* YSc2N3 (P-3m1): DFT (r2SCAN) shear modulus (Hill average) 147.4 GPa, Young's modulus (Hill average) 353.1 GPa, elastic constant C11 390.3 GPa, elastic constant C12 100.4 GPa, elastic constant C13 90.26 GPa
* ScNbGe2 (Pmn2_1), +0.75% biaxial strain in the (100) plane: DFT (PBE) lattice constant a 3.777 Å, lattice constant b 7.121 Å, lattice constant c 5.331 Å, density 6.557 g/cm³, mean distance to the nearest neighbour 2.648 Å, shortest distance from Sc to its first shell of neighbours 2.704 Å
* glaserite K1.5Na0.5SO4, -1.2% biaxial strain in the (10-10) plane: DFT (PBEsol) volume 14.3 Å³ per atom [expt.: unstrained K1.5Na0.5SO4 (P-3m1): volume = 14.59 Å³/atom (diffraction)]
* Zr2VTiSe8, 2D sheet: DFT (PBEsol) mean distance to the nearest neighbour 2.552 Å, height between the outermost atoms 3.234 Å, lattice constant a 7.126 Å, lattice constant b 12.35 Å, mean distance from the V site to its 6 nearest neighbours 2.524 Å
* Cu2CdGeO4 (P-3m1): MACE-MPA-0 (machine-learned potential) shear modulus (Hill average) 26.77 GPa, Young's modulus (Hill average) 73.68 GPa, elastic constant C11 116.8 GPa, elastic constant C12 62.22 GPa, elastic constant C13 86.32 GPa, elastic constant C33 278.0 GPa
* L12 Fe3Ni: DFT (PBEsol) density of states within about 0.2 eV of the Fermi level 1.344 states/eV per atom, spin polarisation near the Fermi level -17.91 %, largest spin moment on one atom 2.296 μB
* platinum dialuminide (PtAl2) (Fm-3m), on the lattice of PtIn2: revPBE+SOC density of states within about 0.2 eV of the Fermi level 0.468 states/eV per atom, mean Fermi velocity 8.713 10⁵ m/s
* simple cubic elemental bismuth: DFT (r2SCAN) volume 34.5 Å³ per atom [expt.: Bi (R-3m): volume = 35.39 Å³/atom (diffraction)]
* SSeI4 (Cmmm), at 2 GPa: rev-vdW-DF2 lattice constant a 10.48 Å, lattice constant b 10.60 Å, lattice constant c 3.744 Å, density 4.939 g/cm³, mean distance to the nearest neighbour 2.758 Å, shortest distance from I to its first shell of neighbours 2.715 Å
* AuMn (Pm-3m): PET-OMat-S (machine-learned potential) (remark: not the ground state) bulk modulus 104 GPa
* SrPbSn2O6 (P4/mmm): SevenNet-0 (machine-learned potential) shear modulus (Hill average) 78.87 GPa, Young's modulus (Hill average) 200.2 GPa, elastic constant C11 270.3 GPa, elastic constant C12 82.10 GPa, elastic constant C13 81.43 GPa, elastic constant C33 268.5 GPa
* magnesium tin nitride (MgSnN2) (R3m): HSEsol calculated band gap 0.64 eV [expt.: MgSnN2 (alloy, Fm-3m): band gap = 2.3 eV]
* CrFeCl4 (Cm), on the lattice of CrFeBr4: rev-vdW-DF2 density of states within about 0.2 eV of the Fermi level 0.767 states/eV per atom, spin polarisation near the Fermi level -54.38 %, largest spin moment on one atom 3.645 μB
* InSi2TaO8 (I-4m2), on the lattice of BiSi2TaO8: HSE06@PBE calculated band gap 5.11 eV
* ordered InP0.5As0.5 (R3m): PBE+D3 energy relative to the Cm structure 2.42 meV/atom
* CdAgPO4 (Cmcm), -0.5% biaxial strain in the (001) plane: DFT (PBEsol) hole mass (harmonic mean over directions) 1.473 m_e, energy relative to the unstrained cell 0.408 meV/atom, mean in-plane stress, positive in tension -0.810 GPa
* zinc-blende cadmium monosulfide (F-43m), +4.5% shear strain between [001] and [110]: GW (G0W0 from PBEsol) calculated smallest direct gap 1.771 eV [expt.: unstrained CdS (zincblende, F-43m): band gap = 2.4 eV (300 K, direct)]
* InScSe3 (P6_3/mmc): mBJ hole mass (harmonic mean over directions) 0.224 m_e
* Ti3Se4 (C2/m), +1.5% shear strain between [001] and [010]: PET-OMat-S (machine-learned potential) energy relative to the unstrained cell 0.525 meV/atom, shear stress 0.583 GPa
* TiHfSi (P63/mmc), +2.4% biaxial strain in the (0001) plane: DFT (PBEsol) volume 16.8 Å³ per atom
* YGaN2 (R-3m): LAK hole mass (harmonic mean over directions) 0.736 m_e
* Ga2InB3As6 (R3), at 3 GPa: hybrid DFT (HSE06) calculated band gap 0.00 eV
* Ba2MnVO6 (Fm-3m): PBE+U energy of formation -2.69 eV per atom
* AgCu5Sn2 (Pm), -2% biaxial strain in the (010) plane: DFT (PBEsol) longest distance from Ag to its first shell of neighbours 2.824 Å, strain normal to the (010) plane 2.356 %
* W3CrO12 (Pmmm): DFT (PBEsol) (remark: doubtful: it includes the strain energy of another functional's geometry) energy of formation -1.90 eV per atom
* HfWMo2N4 (P2/m), at 2 GPa: PET-MAD-S 1.6 (machine-learned potential) volume 10.4 Å³ per atom
* Al3PAs2 (I-4m2), +2.4% uniaxial strain along [001]: DFT (PBE) lowest optical phonon at the zone centre (negative if imaginary) 92.48 cm⁻¹, mean electronic relative permittivity 9.142
* lead monoselenide (PbSe), 2D sheet, +1.2% biaxial strain in its plane: HSEsol calculated band gap 1.83 eV
* SnSi5C6 (P31m): PBE+D3(BJ) energy of formation -0.10 eV per atom
* PbZnSe2 (P3m1), at 2 GPa: DFT (PBE) calculated band gap 0.54 eV
* InGaAsSb (Pmm2), +1.5% biaxial strain in the (001) plane: PBEsol+D3(BJ) lowest optical phonon at the zone centre (negative if imaginary) 42.76 cm⁻¹
* ordered Ge0.2Si0.8C (I-4m2), +0.8% biaxial strain in the (001) plane: GFN1-xTB (tight binding) volume 11.6 Å³ per atom